half-Heusler HfPtGe (F-43m) by PET-MAD-S 1.6 (machine-learned potential) (remark: without LO-TO splitting) => maximum zone-center phonon frequency (no LO-TO splitting) 190 1/cm
Zn2PI (No. 156) by r2SCAN+D3(BJ) => ΔHf -0.43 eV per atom
RbAu3Se2 (P-3m1), +0.75% uniaxial strain along [0001] by PBE => a-axis lattice constant 6.270 Å, unit-cell parameter c 5.677 Å, theoretical density 7.168 g/cm^3, mean nearest-neighbour (NN) spacing 2.695 Å, minimum first-shell coordination distance d_min of Se 2.475 Å, maximum distance from Se to its first-shell neighbors 2.475 Å; vs measured: unstrained RbAu3Se2 (P-3m1): a = 6.112 Å (single crystal, single-crystal diffraction)
CoNiTe2 (P-3m1) by CHGNet 0.3.0 (machine-learned potential) => mean atomic volume 18.1 Å³ per atom
cubic PTO (No. 221), Pmmm prior to relaxation by rVV10 => mean atomic volume 12.6 Å³ per atom; vs measured: PbTiO3 (P4mm): volume 12.66 Å³/atom (90 K, diffraction)
SnGeC3 (No. 160) by PET-OMat-S (machine-learned potential) => mean atomic volume 12.8 Å³ per atom
NaBiTe2 (No. 123) by AM05 => mean atomic volume 31.2 Å³ per atom
TiCoNi2Al2 (No. 38), uniaxial [010] strain of -0.8% by r2SCAN => maximum distance from Ti to its first-shell neighbors 3.141 Å, mean transverse normal strain 0.266 %